Simulation summary

With PBE, we obtain for tetragonal In$_2$Ti$_3$Zr$_3$C$_2$ [P-4m2] ((001) biaxial strain, ε = +1.5%) an a-axis length of 4.491 Å, a cell length c of 8.747 Å, a volumetric mass density of 6.315 g cm⁻³, an average nearest-neighbor distance of 2.382 Å, a shortest Zr–X distance (X in the first shell) of 2.245 Å and a longest Zr–X distance (X = first-shell neighbor) of 2.265 Å. Calculations on trigonal Mo$_2$Se$_3$Te [P3m1] (under uniaxial strain of -0.5% in the [11-20] direction) with PBE+D3(BJ) yield an a-axis length of 3.329 Å, a cell length c of 12.98 Å, a volumetric mass density of 7.438 g cm⁻³, an average nearest-neighbor distance of 2.559 Å, a shortest Te–X distance (X in the first shell) of 2.701 Å and a longest Te–X distance (X = first-shell neighbor) of 2.704 Å. Measurements on unstrained SrTiO3 (perovskite, Pm-3m) find a density of 5.12 g/cm³ (from unit-cell volume). Measurements on unstrained SrTiO3 (tetragonal, I4/mcm) find a = 5.51, c = 7.798 Å (below 105 K). With PBEsol, we obtain for tetragonal SrTiO3 [I4/mcm] (-0.75% biaxial strain in the (001) plane) an a-axis length of 5.455 Å, a cell length c of 7.858 Å, a volumetric mass density of 5.213 g cm⁻³, an average nearest-neighbor distance of 2.079 Å, a shortest O–X distance (X in the first shell) of 1.940 Å and a longest O–X distance (X = first-shell neighbor) of 1.964 Å. In the lab, Mn5O8 (C2/m) shows a = 10.372, b = 5.733, c = 4.86 Å (298 K, neutron powder diffraction, on the paper's own axes) and a density of 4.85 g/cm³ (monoclinic, 293 K). With PBEsol, we obtain for monoclinic Mn$_5$O$_8$ [C2/m] an a-axis length of 9.565 Å, a unit cell dimension b of 5.659 Å, a cell length c of 4.857 Å, a volumetric mass density of 5.152 g cm⁻³, an average nearest-neighbor distance of 1.886 Å and a cell angle beta (conventional cell) of 99.12 °. When unstrained AuHf2 (C11b, I4/mmm) is measured, a = 3.231, c = 11.606 Å. With PBE, we obtain for tetragonal AuHf$_2$ [I4/mmm] ((001) biaxial strain, ε = +1.5%) an a-axis length of 3.295 Å, a cell length c of 11.47 Å, a volumetric mass density of 14.77 g cm⁻³, an average nearest-neighbor distance of 2.981 Å, a shortest Au–X distance (X in the first shell) of 2.981 Å and a longest Au–X distance (X = first-shell neighbor) of 3.295 Å. Calculations on monoclinic HfIn$_2$SiO$_7$ [Cm] with PBEsol yield an a-axis length of 6.597 Å, a unit cell dimension b of 8.814 Å, a cell length c of 5.211 Å, a volumetric mass density of 6.120 g cm⁻³, an average nearest-neighbor distance of 1.832 Å and a cell angle beta (conventional cell) of 101.0 °. Measurements on In2O3 (R-3c) at ambient pressure find a = 5.483, c = 14.493 Å (powder XRD). Measurements on In2O3 (α, corundum, R-3c) at ambient pressure find a density of 7.3115 g/cm³. With PBEsol, we obtain for rhombohedral In$_2$O$_3$ [R-3c] (under 15 GPa pressure) an a-axis length of 5.410 Å, a cell length c of 13.85 Å, a volumetric mass density of 7.878 g cm⁻³, an average nearest-neighbor distance of 2.071 Å and a mean distance d$_{avg}$ of the 6 nearest atoms from the In site of 2.139 Å. With PBEsol, we obtain for orthorhombic W$_2$Ta [Fmmm] (under uniaxial strain of -2% in the [100] direction) an a-axis length of 3.121 Å, a unit cell dimension b of 4.565 Å, a cell length c of 13.58 Å, a volumetric mass density of 18.84 g cm⁻³, an average nearest-neighbor distance of 2.720 Å and a shortest Ta–X distance (X in the first shell) of 2.765 Å. With PBEsol, we obtain for hexagonal InAu$_2$ [P6$_3$/mmc] an a-axis length of 4.740 Å, a cell length c of 5.716 Å, a volumetric mass density of 15.19 g cm⁻³ and an average nearest-neighbor distance of 2.777 Å. In the lab, SnZnLi2S4 (phase not stated) shows a density of 3.173 g/cm³ (calculated from X-ray cell). Calculations on tetragonal SnZnLi$_2$S$_4$ [I-42m] with PBE yield an a-axis length of 5.473 Å, a cell length c of 11.56 Å, a volumetric mass density of 3.128 g cm⁻³, an average nearest-neighbor distance of 2.394 Å, a shortest Sn–X distance (X in the first shell) of 2.436 Å and a longest Sn–X distance (X = first-shell neighbor) of 2.436 Å. Experimentally, NaIO2F2 (Cmcm) has a = 6.929, b = 7.274, c = 7.35 Å (293 K, diffraction, on the paper's own axes). Calculations on orthorhombic NaIO$_2$F$_2$ [Cmcm] with PBEsol yield an a-axis length of 7.105 Å, a unit cell dimension b of 7.395 Å, a cell length c of 7.183 Å, a volumetric mass density of 3.870 g cm⁻³ and an average nearest-neighbor distance of 1.976 Å. Calculations on tetragonal Co$_2$Sr$_2$O$_5$ [P4/mmm] (ferromagnetic) with PBE yield an a-axis length of 5.539 Å, a cell length c of 3.686 Å, a volumetric mass density of 5.478 g cm⁻³ and an average nearest-neighbor distance of 2.025 Å. With PBEsol, we obtain for orthorhombic MoIrO$_5$ [Amm2] ((001) biaxial strain, ε = +1.6%) an a-axis length of 3.813 Å, a unit cell dimension b of 3.971 Å, a cell length c of 12.26 Å, a volumetric mass density of 6.587 g cm⁻³, an average nearest-neighbor distance of 1.903 Å and a shortest O–X distance (X in the first shell) of 1.776 Å. With PBE, we obtain for trigonal VHf$_2$ [P-3m1] ((0001) biaxial strain, ε = +2%) an a-axis length of 3.206 Å, a cell length c of 13.57 Å, a volumetric mass density of 11.21 g cm⁻³, an average nearest-neighbor distance of 2.803 Å, a shortest Hf–X distance (X in the first shell) of 2.843 Å and a longest Hf–X distance (X = first-shell neighbor) of 3.206 Å. With PBEsol, we obtain for trigonal Cd$_2$SrPSb [P3m1] an a-axis length of 4.513 Å, a cell length c of 7.488 Å, a volumetric mass density of 5.849 g cm⁻³ and an average nearest-neighbor distance of 2.816 Å. Calculations on tetragonal Pd$_4$Ba$_2$PAs$_3$ [P4mm] ((110) biaxial strain, ε = +2%) with PBE yield an a-axis length of 4.367 Å, a cell length c of 11.93 Å, a volumetric mass density of 6.985 g cm⁻³, an average nearest-neighbor distance of 2.704 Å, a shortest P–X distance (X in the first shell) of 2.449 Å and a longest P–X distance (X = first-shell neighbor) of 2.545 Å. With r²SCAN, we obtain for orthorhombic Ti$_2$HfBa$_3$O$_9$ [Amm2] (under uniaxial strain of -2.4% in the [001] direction) an a-axis length of 12.13 Å, a unit cell dimension b of 5.810 Å, a cell length c of 5.691 Å, a volumetric mass density of 6.874 g cm⁻³, an average nearest-neighbor distance of 2.106 Å and a shortest Ti–X distance (X in the first shell) of 1.875 Å. As measured, unstrained PtNb3 (Pm-3n) has a = 5.153 Å and a density of 11.5 g/cm³. With r²SCAN, we obtain for Cr3Si-type PtNb$_3$ ((111) biaxial strain, ε = -3%) an a-axis length of 5.129 Å, a volumetric mass density of 11.69 g cm⁻³, an average nearest-neighbor distance of 2.631 Å, a shortest Pt–X distance (X in the first shell) of 2.829 Å, a longest Pt–X distance (X = first-shell neighbor) of 2.905 Å and a perpendicular strain ε$_⊥$ along the (111) normal of 3.602 %. With PBE, we obtain for cubic SnSiO$_4$ [F-43m] (remark: doubtful) an a-axis length of 8.188 Å and a mean distance d$_{avg}$ of the 4 nearest atoms from the Sn site of 1.915 Å. Calculations on SnSi3O8 [C2] with PBEsol yield an a-axis length of 7.219 Å, a unit cell dimension b of 7.181 Å, a cell length c of 7.238 Å, a volumetric mass density of 2.929 g cm⁻³, an average nearest-neighbor distance of 1.651 Å and a cell angle beta (conventional cell) of 90.40 °. With PBE, we obtain for Al7P2As5 [R3m] (+1% biaxial strain in the (0001) plane) an a-axis length of 4.048 Å, a cell length c of 68.36 Å, a volumetric mass density of 3.211 g cm⁻³, an average nearest-neighbor distance of 2.449 Å, a shortest P–X distance (X in the first shell) of 2.388 Å and a longest P–X distance (X = first-shell neighbor) of 2.447 Å. Calculations on tetragonal AlGaNi$_2$ [P4/mmm] ((110) biaxial strain, ε = +2%) with PBE yield an a-axis length of 4.080 Å, a cell length c of 2.986 Å, a volumetric mass density of 7.159 g cm⁻³, an average nearest-neighbor distance of 2.528 Å, a shortest Ga–X distance (X in the first shell) of 2.528 Å and a longest Ga–X distance (X = first-shell neighbor) of 2.528 Å. With PBE, we obtain for Ba2MnSnO6 [P-3m1] an a-axis length of 5.896 Å, a cell length c of 5.273 Å, a volumetric mass density of 5.692 g cm⁻³, an average nearest-neighbor distance of 2.137 Å, a shortest Sn–X distance (X in the first shell) of 2.105 Å and a longest Sn–X distance (X = first-shell neighbor) of 2.105 Å. With PBE, we obtain for orthorhombic InAl$_3$P$_4$ [Amm2] an a-axis length of 3.970 Å, a unit cell dimension b of 7.943 Å, a cell length c of 11.22 Å, a volumetric mass density of 2.999 g cm⁻³, an average nearest-neighbor distance of 2.402 Å and a shortest P–X distance (X in the first shell) of 2.361 Å.